{"formula": "Ba4BiAs", "sg": "Cmcm", "case": "+1.5% (100) biaxial strain", "xc": "WC", "V/N [Å^3/atom]": 40.3}
{"formula": "purple plague (AuAl2)", "sg": "Fm-3m", "xc": "LDA", "V/N [Å^3/atom]": 17.7, "measured": "volume 18.00 Å³/atom (diffraction)"}